Calculated properties

Q: What does AM05 give for RuPtAgAl (F4̄3m, cubic)?
A: The mean density of states in a window of roughly ±0.2 eV centred on EF is 0.923 states/eV per atom and the mean magnitude of the group velocity on the Fermi surface is 3.334 10⁵ m/s.

Q: What does HSE03 give for Y2HfTiO7 (Cm) (-3% biaxial strain in the (010) plane)?
A: The theoretical energy band gap is 5.51 eV.

Q: What does DFT (PBEsol) give for Co₆GeSi₅ (Pmm2, orthorhombic) (-2.25% uniaxial strain along [001])?
A: The atomic volume is 11.0 A^3/atom.

Task: estimate the DFT (PBEsol) result for WMoN₂ (Pmm2, orthorhombic) (+1.5% uniaxial strain along [010]).
Answer: atomic volume 10.1 A^3/atom

Q: What does SevenNet-l3i5 (machine-learned potential) give for MoC (P6₃mc, hexagonal) (remark: doubtful: it relaxed to a cell whose proportions differ from the given one's by over 8%)?
A: The atomic volume is 11.2 A^3/atom.

Task: estimate the DFT (r2SCAN) result for Sr₄Mn₂V₂O₉ (Fmmm, orthorhombic).
Answer: total magnetic moment per atom 0.33 μB per atom

Q: What does GFN1-xTB (tight binding) give for Ge3Si8C (Cm) (-4.5% uniaxial strain along [100])?
A: The atomic volume is 20.9 A^3/atom.

Q: What does DFT (PBEsol) give for an atomically thin sheet of VS₂?
A: The vacuum work function is 5.99 eV.

Task: estimate the DFT (PBE) result for CoZnOTe (R3m, rhombohedral) (-0.5% biaxial strain in the (0001) plane).
Answer: atomic volume 16.8 A^3/atom

Q: What does DFT (r2SCAN) give for HfRhGe (P-62m) (+1.5% biaxial strain in the (0001) plane)?
A: The a-axis lattice constant is 6.670 Å, the c-axis lattice parameter is 3.839 Å, the ρ_calc is 11.92 g/cm^3, the mean nearest-neighbour distance is 2.618 Å, the shortest bond length from Ge to its first coordination sphere is 2.541 Å and the longest Ge bond length in the first coordination shell is 2.820 Å.
When unstrained HfRhGe (P-62m) is measured, a = 6.591, c = 3.882 Å (X-ray powder diffraction).

Q: What does DFT (r2SCAN) give for BaSe2 (I4/mmm)?
A: The atomic volume is 33.9 A^3/atom.
In the lab, BaSe2 (C2/c) shows a volume of 33.10 Å³/atom (diffraction).

Task: estimate the DFT-LDA result for a sheet of GeSb2Se2Te2 (-1.5% uniaxial strain along a shortest lattice vector) (remark: doubtful).
Answer: valence band maximum below the vacuum level 6.05 eV